According to GGA-PBEsol, MgCdZnO3 in P3m1, no. 156 (remark: doubtful) has a static dielectric constant of 18.

According to GGA-PBEsol, PdFe3 in Fm-3m, no. 225 has a lattice constant a of 5.839 Å, a density of 9.139 g/cm³, a mean distance to the nearest neighbour of 2.529 Å and a shortest distance between two atoms of 2.529 Å.

According to PBE+D3(BJ), a sheet of WSSe in Pm (1 layer) (remark: doubtful) has an electron affinity of 3.2 eV.

According to MACE-MPA-0 (machine-learned potential), Mg2SnSiN4 in I-4, no. 82 has a shear modulus (Hill average) of 73.66 GPa, a Young's modulus (Hill average) of 188.0 GPa, an elastic constant C11 of 195.5 GPa, an elastic constant C12 of 101.9 GPa, an elastic constant C13 of 117.1 GPa and an elastic constant C33 of 196.2 GPa.

According to vdW-DF-cx, TiCl4 in P2/c, no. 13 has a volume of 25 Å³/atom. As measured, TiCl4 (P21/c) has a volume of 29.62 Å³/atom (150 K, diffraction).

According to PBEsol+D3(BJ), Sb4SSeTe4 in Pm has a calculated band gap of 0.3 eV.

At the PBE+D3(BJ) level, Bi2Te3 in R-3m (remark: doubtful: the gap is so narrow that the bands may be inverted) shows an electron effective mass of 0.09 m_e. Measurements on Bi2Te3 (R-3m) find an electron mass of 0.58 m_e (tetradymite, density-of-states).

According to GGA-PBE, the (110) surface plane of tetragonal AgInSe2 (film 10.9 angstroms in thickness) has a mean distance to the nearest neighbour of 2.599 Å, a distance between the film's outermost nuclei of 9.752 Å and a shortest distance between two atoms of 2.522 Å.

According to HSE06@PBE, the (11-20) surface plane of NaInSe2 in R-3m, no. 166 (film 6.0 angstroms in thickness) has an electron affinity of 3.5 eV.

According to PET-OMAD-S (machine-learned potential), WMo2VS6O2 in Cm (remark: doubtful: it includes the strain energy of another functional's geometry) has an energy of mixing from WMo2VS8 and WMo2VO8 in the Cm structure of 52.57 meV/atom.

According to GLLB-SC, Bi2Cl5F in I4/mmm has a hole mass (harmonic mean over directions) of 0.168 m_e.

At the r²SCAN level, TiS2 in P6_3/mmc, no. 194 shows a calculated band gap of 0.0 eV. In experiments on TiS2 (1T, P-3m1), the band gap is 0.17 eV.